Calculated properties

SCAN run on TiTaCAl (R3m) (remark: doubtful: it includes the strain energy of another functional's geometry) finished: formation energy from the elements = -0.65 eV atom⁻¹
PBE+U run on Li₃Ni₃OF₇ (R3m) finished: formation energy from the elements = -2.52 eV atom⁻¹
SevenNet-0 (machine-learned potential) run on NiCu₅ (C2/m) finished: formation energy from the elements = 0.02 eV atom⁻¹
r2SCAN+rVV10 run on Pb3Zr2TiO9 (Amm2) (remark: doubtful: it includes the strain energy of another functional's geometry) finished: formation energy from the elements = -2.70 eV atom⁻¹
PBEsol run on PbMgSSe (Pmm2) finished: formation energy from the elements = -0.81 eV atom⁻¹
LDA run on Ga₂Al₂N₃As (Pm) finished: formation energy from the elements = -0.76 eV atom⁻¹
r2SCAN run on InGaAl2O6 (R3) (remark: doubtful: it includes the strain energy of another functional's geometry) finished: formation energy from the elements = -2.57 eV atom⁻¹
PBE run on Ho₄NiCd (F4̄3m) finished: formation energy from the elements = -0.32 eV atom⁻¹
optB88-vdW run on LuCuPF (R3m) (remark: doubtful: it includes the strain energy of another functional's geometry) finished: formation energy from the elements = -1.75 eV atom⁻¹
MACE-MPA-0+D3(BJ) (machine-learned potential) run on AgBiSbI (R3m) finished: formation energy from the elements = -0.20 eV atom⁻¹
PET-OMat-S (machine-learned potential) run on CdHgBr₄, 2D sheet finished: formation energy from the elements = -0.79 eV atom⁻¹
AM05 run on ZrCd₃ (Pm3̄m) finished: formation energy from the elements = -0.21 eV atom⁻¹
PBE run on Zr₂TiSiO₈ (Cmmm) finished: formation energy from the elements = -2.97 eV atom⁻¹
r2SCAN+rVV10 run on HGaO₂ (P2₁3) (remark: doubtful: it includes the strain energy of another functional's geometry) finished: formation energy from the elements = -1.70 eV atom⁻¹; vs experiment: HGaO2 (Pnma): formation enthalpy -705.1 kJ/mol, or -1.827 eV/atom (powder, from solubility measurements and heat-capacity entropy)
PBE run on In3PAs2 (P3m1) (remark: doubtful: it includes the strain energy of another functional's geometry) finished: formation energy from the elements = -0.23 eV atom⁻¹
r2SCAN+D3(BJ)-ATM run on ThAs (Pm-3m) finished: formation energy from the elements = -1.28 eV atom⁻¹
PBE run on Fe₃Co₂Al₈ (I4̄3m) finished: formation energy from the elements = -0.29 eV atom⁻¹
r2SCAN run on CSi3O8 (P3m1) finished: formation energy from the elements = -2.38 eV atom⁻¹
rSCAN run on CuP₂VSe₆ (C2) (remark: doubtful: it includes the strain energy of another functional's geometry) finished: formation energy from the elements = -0.35 eV atom⁻¹
MACE-MPA-0 (machine-learned potential) run on MgCd₄O₅ (R3̄m) finished: formation energy from the elements = -1.46 eV atom⁻¹
PET-OMat-S (machine-learned potential) run on 4H-GaN, initial symmetry P63mc (remark: doubtful: it includes the strain energy of another functional's geometry) finished: formation energy from the elements = -0.24 eV atom⁻¹
MS2 run on MoRhNi2 (P3m1) (remark: doubtful: it includes the strain energy of another functional's geometry) finished: formation energy from the elements = 0.13 eV atom⁻¹
RPBE run on SiWO4 (Cmmm) finished: formation energy from the elements = -1.94 eV atom⁻¹
PBEsol run on SnNb₂S₆, 2D sheet finished: formation energy from the elements = -0.80 eV atom⁻¹
PET-OMAD-S (machine-learned potential) run on TaSrSe2 (P-6m2) finished: formation energy from the elements = -0.72 eV atom⁻¹
PBE+D3(BJ) run on LuTaS₂Se₂ (Pm) finished: formation energy from the elements = -1.26 eV atom⁻¹
SCAN run on NbMo (R3̄m) (remark: doubtful: it includes the strain energy of another functional's geometry) finished: formation energy from the elements = 0.28 eV atom⁻¹
PBE run on WTaSe₂Te₂ (P3m1) (remark: doubtful: it includes the strain energy of another functional's geometry) finished: formation energy from the elements = -0.36 eV atom⁻¹
PET-MAD-S 1.6 (machine-learned potential) run on MgS (P6₃mc) finished: formation energy from the elements = -1.68 eV atom⁻¹; vs experiment: MgS (Fm-3m): formation enthalpy -1.822 eV/atom (298 K)
PBEsol run on CuPb₃Se₂Te₂ (Pm) finished: formation energy from the elements = -0.24 eV atom⁻¹
PET-OMAD-S (machine-learned potential) run on Hf₂ZrNbN₄ (Cmmm) finished: formation energy from the elements = -1.76 eV atom⁻¹
PBE run on Ba₂RuTaO₆ (P4/mmm) finished: formation energy from the elements = -2.46 eV atom⁻¹